MgGeAs₂ (R3̄m)
functional: SevenNet-l3i5 (machine-learned potential)
formation energy: -0.1 eV per atom

ScInN2 (R-3m)
functional: DFT (PBE)
remark: doubtful: it includes the strain energy of another functional's geometry
formation energy: -0.8 eV per atom

ordered Ga₀.₇₅Al₀.₂₅P (P4̄m2)
functional: PET-OMAD-S (machine-learned potential)
formation energy: -0.4 eV per atom

LiBeSb (P4/nmm)
functional: DFT-LDA
formation energy: -0.2 eV per atom

Al₂NP (R3̄m)
functional: DFT (PBEsol)
formation energy: -0.5 eV per atom

Zr3MoAl2N2 (P3m1)
functional: r2SCAN meta-GGA
formation energy: -0.9 eV per atom

SiRuGe (P4/nmm)
functional: DFT (PBEsol)
formation energy: -0.4 eV per atom

ordered Si₀.₅Ge₀.₅ (P6̄m2)
functional: DFT-LDA
formation energy: 0.0 eV per atom

Mg₄Tl₃Ag (Im3̄m)
functional: DFT (PBEsol)
formation energy: -0.1 eV per atom

ScGaAl₂N₄ (P4mm)
functional: MS2
formation energy: -1.1 eV per atom

Al₃NP₂ (Imm2)
functional: DFT (PBE)
remark: doubtful: it includes the strain energy of another functional's geometry
formation energy: -0.7 eV per atom

HfTiB2 (P4/mmm)
functional: PET-OMat-S (machine-learned potential)
formation energy: -0.3 eV per atom

TaRuRhAl (P4mm)
functional: PET-OMat-S (machine-learned potential)
formation energy: -0.7 eV per atom

B1 LaSb
functional: DFT (PBEsol)
formation energy: -1.3 eV per atom
observed: formation enthalpy -261.1 kJ/mol (300 K, direct-reaction isoperibol calorimetry)

LiAg₇ (Fm3̄m)
functional: AM05
formation energy: -0.1 eV per atom

K₄H₃Cl (Pm3̄m)
functional: r2SCAN meta-GGA
remark: doubtful: it includes the strain energy of another functional's geometry
formation energy: -0.7 eV per atom